DFT results

formula  space group  system  experiment  theory  remark  result
RhCo  P6̄m2  -  -  MACE-MPA-0 (machine-learned potential)  -  wavenumber of the lowest-lying optical phonon at the Brillouin zone centre (negative if imaginary) 157.1 1/cm
wurtzite silicon carbide  -  -  SiC (phase not stated): electron mass = 0.6 m_e  PBEsol  -  average electron effective mass 0.35 mₑ
Mg5Zn2O7  Immm  -  -  HSE06  -  theoretical Eg (direct) 4.654 eV
CrPS4  -  sheet  -  PBEsol  -  IP 5.65 eV
Hf₄Co₇Ge₆  Im3̄m  -  -  MACE-MPA-0 (machine-learned potential)  -  E_form -0.59 eV/atom
Sn2CO  R-3m  -  -  revTPSS  doubtful: it includes the strain energy of another functional's geometry  E_form 0.11 eV/atom
Sn₃SiC₄  Amm2  Imm2 order  -  PBEsol  doubtful: it includes the strain energy of another functional's geometry  E_form 0.59 eV/atom
ZrPtGe  F4̄3m  at 6 GPa  -  PBEsol  without LO-TO splitting  highest-frequency Γ mode without LO–TO splitting 228 1/cm
CsPbI2Br  Pmmm  started as Pmmm  -  PBEsol  -  E_form -1.22 eV/atom
MoFeNi₂  Pmmm  -  -  MACE-MPA-0 (machine-learned potential)  -  V/N 12.3 Å³/atom
B3 beryllium selenide  -  -3.6% uniaxial strain along [111]  -  PBEsol  -  V/N 16.5 Å³/atom
CuPt-ordered Ga2PAs  R3m  -  -  MACE-MPA-0+D3(BJ) (machine-learned potential)  -  V/N 21.5 Å³/atom
Ge₅SiN₈  R3̄m  -  -  PBE  -  V/N 10.0 Å³/atom
ScGaN2  P4/mmm  on the lattice of ScInN2  -  LDA  -  elastic tensor component C44 132.4 GPa
antifluorite dimagnesium carbide  -  -3.6% uniaxial strain along [001]  -  PBEsol  -  V/N 12.8 Å³/atom
KNaZn2F6  Fm-3m  -  -  PBE  -  wavenumber of the lowest-lying optical phonon at the Brillouin zone centre (negative if imaginary) -101.8 1/cm
NiSnNb₂O₈  C2/m  -  -  PET-OMat-S (machine-learned potential)  -  V/N 14.2 Å³/atom
FeNiN  P4/mmm  +1.5% biaxial strain in the (001) plane  -  PBE  -  (001) out-of-plane strain -0.705 %
Hf3TiS8  -  sheet, -2% biaxial strain in its plane  -  HSE06+D3(BJ)  -  theoretical VBM–CBM gap 1.19 eV
alpha-quartz SiO2  P3121  -0.75% biaxial strain in the (0001) plane  unstrained SiO2 (P3221): volume = 12.55 Å³/atom (diffraction)  PBE+D3(BJ)  -  V/N 12.0 Å³/atom
MnFe  P4/mmm  -  -  PBEsol  doubtful  V/N 10.2 Å³/atom
HfSn3S2Se6  P3m1  -0.8% biaxial strain in the (0001) plane  -  LDA  -  V/N 23.7 Å³/atom
In₃AlN₄  P3m1  -  -  GFN1-xTB (tight binding)  -  V/N 16.1 Å³/atom
rutile VO2  P42/mnm  -  volume = 9.77 Å³/atom (diffraction)  SevenNet-l3i5 (machine-learned potential)  doubtful: it relaxed to a cell whose proportions differ from the given one's by over 8%  V/N 10.3 Å³/atom
PtCuAl2  P3m1  -  -  SevenNet-0 (machine-learned potential)  -  modulus of rigidity (Hill average) 21.53 GPa; E_Hill 60.90 GPa; elastic tensor component C11 142.2 GPa; elastic tensor component C12 114.8 GPa; elastic tensor component C13 99.19 GPa; elastic tensor component C33 158.8 GPa
RhCo₂Ni  Pmm2  -  -  PBE  -  lattice parameter a 2.601 Å; lattice parameter b 4.143 Å; c-axis length 4.432 Å; D_calc 9.716 g/cc; mean nearest-neighbour distance 2.524 Å
Cd₂Ge₂N₃I₃  R3  -  -  PBEsol  -  density of states within about 0.2 eV of the Fermi energy 0.227 states/eV per atom
In₂AlSb₃  I4̄m2  -  -  PET-OMAD-S (machine-learned potential)  -  V/N 32.6 Å³/atom
manganese(II) bromide  P3̄m1  -  bulk modulus = 18.7 GPa  rev-vdW-DF2  not the ground state  bulk modulus B0 22 GPa
Mo₂S₃Te  P3̄m1  P3m1 order with 5% unlike pairs  -  MS2  doubtful: it includes the strain energy of another functional's geometry  configurational energy relative to the ordered P3m1 structure containing 20% unlike pairs 2.197 meV atom⁻¹
CuIn  Pm3̄m  -  -  RPBE  -  V/N 18.7 Å³/atom
IrHf₂TaO₈  Cmm2  -  -  r²SCAN  -  V/N 11.9 Å³/atom